When hcp Pb in P63/mmc is calculated with optB88-vdW, the volume per atom is 32.6 Å³/atom. Experiment gives it a volume of 29.31 Å³/atom (diffraction).